At the DSH level, zinc metagermanate ilmenite shows a calculated widest band gap in the vicinity of the Fermi level of 5.782 eV and a calculated energy separation between the highest filled and lowest empty states of 5.782 eV. At the r²SCAN0+SOC level, Mg2AgInTe4 in I-42m shows a calculated widest band gap in the vicinity of the Fermi level of 2.656 eV and a calculated energy separation between the highest filled and lowest empty states of 2.656 eV. At the N12 level, Na₂KCsTe₂ in C2/m shows a calculated widest band gap in the vicinity of the Fermi level of 1.812 eV and a calculated energy separation between the highest filled and lowest empty states of 1.812 eV. According to HSE06+D3(BJ), titanium trisulfide in P2₁/m has a calculated widest band gap in the vicinity of the Fermi level of 1.060 eV and a calculated energy separation between the highest filled and lowest empty states of 1.060 eV. In experiments on it, the optical gap is 1.07 eV (at an unstated temperature, from the photocurrent's spectrum, on interconnected ribbons). According to HISS, CuFrCl₃ in C2/c (remark: doubtful) has a calculated widest band gap in the vicinity of the Fermi level of 3.498 eV. According to LAK, a neutral rubidium antisite on the potassium site in Ag₃KRb₂Sb₂ in R3̄m (32-atom cell) has a calculated widest band gap in the vicinity of the Fermi level of 1.618 eV and a calculated energy separation between the highest filled and lowest empty states of 1.618 eV. At the PBEsol level, a selenium atom occupying a tellurium lattice site (10-fold site) in La₂STe₂ in Cmc2₁ (1 in 12) shows a calculated widest band gap in the vicinity of the Fermi level of 1.091 eV and a calculated energy separation between the highest filled and lowest empty states of 1.091 eV. According to r2SCAN, Mg₂Ca₇SN₅ in P1 (middle pair) has a calculated widest band gap in the vicinity of the Fermi level of 1.136 eV and a calculated energy separation between the highest filled and lowest empty states of 0.500 eV. According to MGGAC, ZrSnS3Se in Imm2 has a calculated widest band gap in the vicinity of the Fermi level of 0.757 eV and a calculated energy separation between the highest filled and lowest empty states of 0.757 eV. According to GW (G₀W₀@PBEsol), a neutral platinum antisite on the tin site (next to 4 S and 2 Se) in PtSnS₃Se in C2/m (48-atom cell) has a calculated widest band gap in the vicinity of the Fermi level of 1.430 eV and a calculated energy separation between the highest filled and lowest empty states of 1.430 eV. According to LDA, ilmenite-type zinc metasilicate has a calculated widest band gap in the vicinity of the Fermi level of 4.179 eV and a calculated energy separation between the highest filled and lowest empty states of 4.179 eV. At the DD-r²SCANH level, Se substituting for S (site 2 of 2) in Ag2Al2S3Te in C2 (8.33% Se) shows a calculated widest band gap in the vicinity of the Fermi level of 3.049 eV and a calculated energy separation between the highest filled and lowest empty states of 3.049 eV.